First-principles data

We ran DFT-PBEsol on monoclinic Ge₃Si₃N₈ in Pm, no. 6 and found that its volume is 11.4 Å³/atom.
We ran DFT-PBE on orthorhombic TaSbSe₅ in Cmcm, no. 63 and found that its energy of formation is -0.04 eV/atom.
We ran DFT-PBE on cubic NaBaTiBiO₆ in F4̄3m, no. 216 (at p = 6 GPa) and found that its volume is 13.2 Å³/atom.
When CuSe in P63mc is calculated with PBE+D3(BJ), the density of states within about 0.2 eV of the Fermi level is 0.726 states/eV per atom, the mean Fermi velocity is 4.898 10⁵ m/s and the energy relative to the P63/mmc structure is 19.75 meV/atom.
We ran MACE-MPA-0 (machine-learned potential) on GaAl2As3 in I-4m2 (-1% biaxial strain in the (001) plane) and found that its energy relative to the unstrained cell is 1.376 meV/atom and its mean in-plane stress, positive in tension is -0.942 GPa.
We ran rev-vdW-DF2 on Bi2Se3 in Pnma (remark: doubtful) and found that its hole mass (harmonic mean over directions) is 0.321 m_e. In experiments on Bi2Se3 (R-3m), the hole mass is 0.25 m_e (1e+19 carriers per cm³, density-of-states, p-type, approximate).
We ran DFT-PBE on β-Si3N4 in P63/m (started as P63) and found that its shear modulus (Hill average) is 120.6 GPa, its Young's modulus (Hill average) is 308.5 GPa, its elastic constant C11 is 402.4 GPa, its elastic constant C12 is 180.8 GPa and its elastic constant C13 is 102.4 GPa. In the lab, Si3N4 (P63/m) shows a shear modulus of 123 GPa (β), a Young's modulus of 310 GPa (ceramic, hot-pressed, >95% Si3N4), a C11 of 433 GPa (single crystal, Brillouin scattering), a C12 of 195 GPa (single crystal, Brillouin scattering) and a C13 of 120 GPa (β, whiskers).
When tetragonal BaAl₂HfO₆ in P4/mmm, no. 123 (at p = 5 GPa) is calculated with DFT-PBEsol, the change in volume is -2.323 %.
When rhombohedral Li₂TaNbO₆ in R3, no. 146 is calculated with DFT-PBEsol, the volume is 10.5 Å³/atom.
We ran PET-OMAD-S (machine-learned potential) on orthorhombic In₃AlNSb₃ in Pmm2, no. 25 (remark: without LO-TO splitting) and found that its top optical phonon is 350 cm-1.
When orthorhombic KYSn₂O₆ in Amm2, no. 38 (space group Cm before optimization) is calculated with SCAN, the volume is 13.2 Å³/atom.
When tetragonal InGaAs₂ in P4̄m2, no. 115 (lattice fixed to that of InGaSb₂) is calculated with MACE-MPA-0 (machine-learned potential), the elastic constant C44 is 26.93 GPa, the Poisson's ratio (Hill average) is 0.113, the longitudinal speed of sound in a polycrystal is 3.459 km/s, the transverse speed of sound in a polycrystal is 2.286 km/s and the elastic Debye temperature is 232.5 K.
When orthorhombic CoCuBC in Amm2, no. 38 is calculated with DFT-PBEsol, the density of states within about 0.2 eV of the Fermi level is 0.525 states/eV per atom and the mean Fermi velocity is 2.728 10⁵ m/s.
We ran DFT-PBEsol on rhombohedral Bi in R-3m and found that its density is 10.08 g/cm³, its mean distance to the nearest neighbour is 3.080 Å, its lattice constant a is 4.528 Å, its lattice constant c is 11.63 Å and its mean distance from the Bi site to its 6 nearest neighbours is 3.264 Å. In experiments on Bi (R-3m), the density is 9.8 g/cm³ (A7, 293 K) and a = 4.546, c = 11.862 Å (rhombohedral layered (hexagonal setting), single crystal, 300 K, X-ray diffraction).
We ran DFT-PBEsol on MgCdZn2S4 in P3m1 (+1% biaxial strain in the (0001) plane, other dimensions held) and found that its lowest optical phonon at the zone centre (negative if imaginary) is 39.12 cm⁻¹, its mean electronic relative permittivity is 5.535 and its long-wavelength refractive index (mean over directions) is 2.353.
When Ba3BAsO3 in P63/mmc is calculated with r2SCAN+D3(BJ)-ATM, the mean electron mass is 0.89 m_e.